DFT results

tetragonal Al4CuRu (P4/nmm), Pt atom occupying a Ru lattice site (PtRu), site fraction 1/4
functional: DFT-PBE
a-axis length: 4.133 Å
c lattice constant: 11.71 Å
average distance from the dopant site to its 8 nearest neighbors: 2.577 Å
relative change in mean atomic volume: 0.594 %

stishovite (SiO2) (P42/mnm)
functional: DFT-PBEsol
a-axis length: 4.195 Å
c lattice constant: 2.678 Å
density: 4.234 g/cm^3
average distance from each atom to its closest neighbor: 1.766 Å
minimum nearest-neighbour distance: 1.766 Å
measured: a = 4.178 Å (stishovite, 296 K, X-ray diffraction), density = 4.3 g/cm³ (stishovite, approximate)

Cu2Co, (0001) slab, ~13 Å thick ({111} of the parent cubic lattice)
functional: DFT-PBE
a-axis length: 2.520 Å
average distance from each atom to its closest neighbor: 2.520 Å
thickness between the outermost atoms: 10.49 Å

trigonal ordered Hf0.75Zr0.25Se2 (P-3m1), P atom occupying a Se lattice site (PSe) (site 3 of 4), site fraction 1/24
functional: PBE+D3(BJ)
a-axis length: 3.712 Å
c lattice constant: 23.96 Å
average distance from the dopant site to its 3 nearest neighbors: 2.538 Å
relative change in mean atomic volume: -1.678 %

BaSrAl8 (C2/m), Zn substituting for Al (site 3 of 3), 1 in 24
functional: DFT-PBE
a-axis length: 6.353 Å
lattice parameter b: 11.41 Å
c lattice constant: 6.316 Å
average distance from the dopant site to its 5 nearest neighbors: 2.649 Å
relative change in mean atomic volume: -0.462 %

Cd2SSe (R3m), under +0.5% of biaxial strain in the (0001) plane ({111} on the underlying cubic axes)
functional: DFT-PBEsol
a-axis length: 4.233 Å
c lattice constant: 20.58 Å

tetragonal Hf2GeSiO8 (I-4)
functional: DFT-PBE
a-axis length: 4.819 Å
c lattice constant: 10.56 Å
density: 7.932 g/cm^3
average distance from each atom to its closest neighbor: 1.798 Å
average bond length from Hf to its 8 closest atoms: 2.204 Å

rhombohedral Sc5N4P (R-3m)
functional: DFT-PBE
a-axis length: 3.243 Å
c lattice constant: 41.80 Å

tetragonal CuCo3 (I4/mmm)
functional: DFT-PBEsol
a-axis length: 3.490 Å
c lattice constant: 6.979 Å
density: 9.389 g/cm^3
average distance from each atom to its closest neighbor: 2.468 Å
minimum nearest-neighbour distance: 2.468 Å

diamond-cubic Ge (Fd-3m)
functional: DFT-PBE
a-axis length: 5.761 Å
density: 5.046 g/cm^3
average distance from each atom to its closest neighbor: 2.495 Å
smallest separation between two non-hydrogen atoms: 2.495 Å
measured: a = 5.646 Å (cubic), density = 5.32 g/cm³ (fcc, 293 K)

A15 AlV3, Zn atom occupying an Al lattice site (Zn_{Al}), site fraction 1/8
functional: DFT-PBEsol
a-axis length: 4.747 Å
average distance from the dopant site to its 12 nearest neighbors: 2.659 Å
relative change in mean atomic volume: -0.409 %

trigonal TiSiC2 (P3m1), Ta atom occupying a Ti lattice site (TaTi) (site 3 of 4), site fraction 1/12
functional: DFT-PBEsol
a-axis length: 3.205 Å
c lattice constant: 20.93 Å
average distance from the dopant site to its 4 nearest neighbors: 2.026 Å
relative change in mean atomic volume: 0.504 %

TiTaNbC3 (I4mm)
functional: DFT-PBEsol
a-axis length: 3.115 Å
c lattice constant: 13.19 Å
density: 9.283 g/cm^3
average distance from each atom to its closest neighbor: 2.163 Å
minimum nearest-neighbour distance: 2.155 Å

Mg3B2O6 (Pnnm)
functional: DFT-PBEsol
a-axis length: 4.503 Å
lattice parameter b: 5.378 Å
c lattice constant: 8.426 Å
density: 3.101 g/cm^3
average distance from each atom to its closest neighbor: 1.571 Å
average bond length from Mg to its 6 closest atoms: 2.099 Å
measured: a = 4.497, b = 5.398, c = 8.416 Å (diffraction, on the paper's own axes), density = 3.1 g/cm³ (kotoite, measured specific gravity)

rhombohedral ordered Ge1.5Si1.5N4 (R3), Ga atom occupying a Si lattice site (GaSi), site fraction 1/6
functional: DFT-PBE
a-axis length: 9.495 Å
c lattice constant: 5.836 Å
average distance from the dopant site to its 4 nearest neighbors: 1.943 Å
relative change in mean atomic volume: 2.212 %

Hf3Zr3N4 (Cm)
functional: DFT-PBEsol
a-axis length: 15.64 Å
lattice parameter b: 3.213 Å
c lattice constant: 5.565 Å
lattice angle β of the conventional cell: 96.84 deg

InGaS2 (P63mc), Pb substituting for In, 1 in 8
functional: PBE+D3(BJ)
a-axis length: 3.743 Å
c lattice constant: 15.91 Å
average distance from the dopant site to its 4 nearest neighbors: 2.700 Å
relative change in mean atomic volume: 1.460 %

rhombohedral MnS (R-3m), Sb atom occupying a Mn lattice site (SbMn), site fraction 1/14
functional: DFT-PBEsol
a-axis length: 3.595 Å
c lattice constant: 8.778 Å
average distance from the dopant site to its 6 nearest neighbors: 2.661 Å
relative change in mean atomic volume: 2.175 %

LaGaO3 (Imma), Ti substituting for La, 1 in 6
functional: DFT-PBEsol
a-axis length: 5.507 Å
lattice parameter b: 7.736 Å
c lattice constant: 5.402 Å
average distance from the dopant site to its 5 nearest neighbors: 2.080 Å
relative change in mean atomic volume: -1.593 %

triclinic Mo3WS3Te5 (P1), Cl atom occupying a S lattice site (ClS) (site 3 of 3), site fraction 1/6
functional: r²SCAN+rVV10
a-axis length: 3.405 Å
lattice parameter b: 5.866 Å
c lattice constant: 14.11 Å
average distance from the dopant site to its 3 nearest neighbors: 2.498 Å
relative change in mean atomic volume: 0.365 %

InCl, atomically thin sheet
functional: DFT-PBE
a-axis length: 4.434 Å
average distance from each atom to its closest neighbor: 2.852 Å
thickness between the outermost atoms: 3.400 Å
average bond length from Cl to its 5 closest atoms: 3.117 Å

monoclinic TiZr2Pb3O9 (Pm)
functional: DFT-PBEsol
a-axis length: 4.212 Å
lattice parameter b: 4.055 Å
c lattice constant: 12.18 Å
lattice angle β of the conventional cell: 91.12 deg

trigonal Sn3ZrSe8 (P-3m1)
functional: PBE+D3(BJ)
a-axis length: 7.643 Å
c lattice constant: 5.983 Å
density: 5.921 g/cm^3
average distance from each atom to its closest neighbor: 2.708 Å
average interlayer distance d: 5.983 Å

hexagonal PbTi3 (P6_3/mmc)
functional: DFT-r2SCAN
a-axis length: 5.956 Å
c lattice constant: 4.801 Å
density: 7.899 g/cm^3
average distance from each atom to its closest neighbor: 2.914 Å
minimum nearest-neighbour distance: 2.893 Å